When cubic IrMn2Cr (No. 225) is calculated with PET-OMat-S (machine-learned potential), the minimum optical phonon frequency ω_min at the Γ point (imaginary modes negative) is 184.2 cm^-1. We ran BEEF-vdW on monoclinic TaVMg2N4 (No. 10) and found that its calculated band-gap energy is 0.00 eV. When tetragonal SnZnRb2Te4 (No. 121) (-1.5% uniaxial strain along [001], other dimensions held) is calculated with sX-LDA, the CBM effective mass is 0.34 m₀. We ran SevenNet-l3i5 (machine-learned potential) on Fe3Ni5 (Cmmm) (remark: without LO-TO splitting) and found that its ω_max(Γ) is 275 cm^-1. We ran PBEsol on tetragonal Mn2MgB2 (No. 139) and found that its density of electronic states g(E) within roughly 0.2 eV on either side of the Fermi level is 0.646 states/eV per atom, its spin polarization around the Fermi energy is 49.40 %, its G_H is 90.41 GPa, its VRH-averaged elastic modulus E is 237.4 GPa, its C11 is 266.4 GPa and its C12 is 220.0 GPa. When La12AlSn3 (P4/mmm) is calculated with HSE06 (remark: doubtful: it includes the strain energy of another functional's geometry), the formation enthalpy is -0.47 eV/atom. When ZrTe5 (Cmcm) (+1.5% uniaxial strain along [001], other dimensions held) is calculated with r2SCAN+D3(BJ), the elastic strain energy is 1.541 meV/atom and the axial stress under uniaxial loading (tensile positive) is 0.946 GPa. Experimentally, unstrained NbC (phase not stated) has a band gap of 0 eV (a metal, no gap). We ran HSE06 on hexagonal NbC (niobium monocarbide) (No. 187) (+1.6% uniaxial strain along [0001], other dimensions held) and found that its calculated band-gap energy is 0.00 eV. We ran MACE-MPA-0 (machine-learned potential) on orthorhombic RuTiCa4O8 (No. 65) (remark: without LO-TO splitting) and found that its ω_max(Γ) is 832 cm^-1. We ran BLYP on rhombohedral HgNi2AgSc4 (No. 166) (remark: doubtful: it includes the strain energy of another functional's geometry) and found that its formation enthalpy is -0.34 eV/atom. In the lab, TiO2 (anatase, I41/amd) shows a smallest direct gap of 3.5 eV. We ran r²SCAN on hexagonal TiO2 (titanium dioxide) (No. 180) and found that its calculated minimum direct band gap is 3.988 eV. Experimentally, WS2 (single layer, P63/mmc) has a hole mass of 0.4 m_e (monolayer, film, 110 K, ARPES). When 2H-tungsten disulfide (No. 194) (+1.2% shear strain between [11-20] and [1-100]) is calculated with r2SCAN+rVV10, the directionally averaged hole effective mass (harmonic mean) is 0.699 m₀. We ran PBEsol on triclinic Cd2SiGeP3As (No. 1) and found that its V/N is 22.2 Å^3/atom. We ran LAK on Pd3InSn2 (P-6m2) (at 2 GPa) and found that its density of electronic states g(E) within roughly 0.2 eV on either side of the Fermi level is 0.419 states/eV per atom. When tetragonal Pb4Cu2VZr (No. 99) is calculated with r²SCAN, the density of electronic states g(E) within roughly 0.2 eV on either side of the Fermi level is 0.514 states/eV per atom, the spin polarization around the Fermi energy is 18.48 %, the C11 is 114.0 GPa, the C12 is 55.59 GPa, the C13 is 53.20 GPa and the C33 is 110.4 GPa. When hexagonal He (helium) (No. 194) (at 1.5 GPa) is calculated with r2SCAN+D3(BJ), the V/N is 10.8 Å^3/atom. We ran PBEsol on rhombohedral Ti4C3O (No. 166) and found that its V/N is 9.9 Å^3/atom. When orthorhombic Co6Zr5Sc (No. 71) (spins ferromagnetic) is calculated with r²SCAN (remark: doubtful: it includes the strain energy of another functional's geometry), the formation enthalpy is -0.34 eV/atom. We ran WC on tetragonal GaNi4Pt4 (No. 139) and found that its density of electronic states g(E) within roughly 0.2 eV on either side of the Fermi level is 1.215 states/eV per atom, its spin polarization around the Fermi energy is -19.09 % and its largest on-site spin moment is 0.347 μ_B. We ran HSE12s on monoclinic C7H3F2As (No. 11) (at 2 GPa) and found that its calculated minimum direct band gap is 3.032 eV. When tetragonal SnAsO4 (No. 119) is calculated with r²SCAN, the formation enthalpy is -1.34 eV/atom. We ran PBEsol on orthorhombic Ba4SrCdN2Bi2 (No. 65) and found that its calculated band-gap energy is 0.00 eV. We ran PBEsol on cubic GaCuAu2 (No. 225) and found that its density of electronic states g(E) within roughly 0.2 eV on either side of the Fermi level is 0.281 states/eV per atom and its mean carrier speed at the Fermi energy is 12.00 10⁵ m/s. When double perovskite CoFeLa2O6 (No. 148) (-2.25% uniaxial strain along [0001]) is calculated with B3PW91, the magnetic moment is 0.50 Bohr magnetons per atom. We ran PET-OMat-S (machine-learned potential) on rhombohedral MoHf4 (No. 166) (on the lattice of Ta4Mo) and found that its G_H is 52.63 GPa, its VRH-averaged elastic modulus E is 145.4 GPa, its C11 is 284.8 GPa, its C12 is 178.5 GPa, its C13 is 157.0 GPa and its C33 is 281.5 GPa. When triclinic C6H12N2PdS4 (No. 2) is calculated with HSE06+D3, the calculated minimum direct band gap is 3.574 eV. We ran PBEsol on rhombohedral Cd3PbS3Se (No. 160) and found that its formation enthalpy is -0.51 eV/atom. We ran r²SCAN on cubic Au3Mo4O12 (No. 204) and found that its mass density is 8.554 g cm⁻³, its ⟨d_NN⟩ is 2.018 Å, its lattice parameter a is 7.680 Å and its average Au-site bond length (4 nearest neighbors) is 2.295 Å. We ran PET-OMat-S (machine-learned potential) on cubic GaCr4Mo (No. 216) and found that its G_H is 80.87 GPa, its VRH-averaged elastic modulus E is 216.4 GPa, its C11 is 320.5 GPa, its C12 is 173.8 GPa, its C44 is 86.34 GPa and its Poisson's ratio (Voigt–Reuss–Hill average) is 0.338. When hexagonal MnCaPH (No. 186) (on the lattice of CaZnPH) is calculated with MS-B86bl, the magnetic moment is 1.22 Bohr magnetons per atom. When Na2HgSnS2Te2 (Fmm2) is calculated with HSE06, the calculated band-gap energy is 0.71 eV. We ran r²SCAN on tetragonal Pd2ZrSi3 (No. 139) and found that its formation enthalpy is -0.61 eV/atom.